Calculated properties

* trigonal ordered Hg0.5Zn0.5Se (space group No. 156): PET-OMat-S (machine-learned potential) volume per atom 27.1 Å³/atom
* monoclinic In2V2O3S3 (space group No. 5): DFT-PBE volume per atom 17.1 Å³/atom
* MnVSi2 (space group P21): MACE-MPA-0 (machine-learned potential) volume per atom 12.5 Å³/atom
* tetragonal TiSiN (space group No. 109), (001) plane strained biaxially by -0.8%: DFT-PBE volume per atom 11.3 Å³/atom
* Ti3AlC2 (space group P63/mmc): DFT-PBE volume per atom 12.8 Å³/atom
* trigonal Hg3SeTe2 (space group No. 156): Stillinger-Weber (force field) volume per atom 31.8 Å³/atom
* monteponite (cadmium monoxide), pressure: 6 GPa: TPSS volume per atom 12.8 Å³/atom [expt.: CdO (Fm-3m) at ambient pressure: volume = 12.94 Å³/atom (diffraction)]
* orthorhombic BaSrPb2O6 (space group No. 44): DFT-PBEsol volume per atom 15.3 Å³/atom
* MgBe2N2 (space group P-3m1): PET-MAD-S 1.6 (machine-learned potential) volume per atom 7.6 Å³/atom [expt.: volume = 7.70 Å³/atom (diffraction)]
* trigonal ordered Cd0.5Zn0.5Te (space group No. 156), ε_[11-20] = -1.5%, uniaxial: PET-MAD-S 1.6 (machine-learned potential) volume per atom 31.6 Å³/atom
* rhombohedral Zn2SnSiO6 (space group No. 146), (11-20) plane strained biaxially by +2%: PET-MAD-S 1.6 (machine-learned potential) volume per atom 10.1 Å³/atom
* LuFe4P12 (space group Im-3): DFT (LDA) volume per atom 13.2 Å³/atom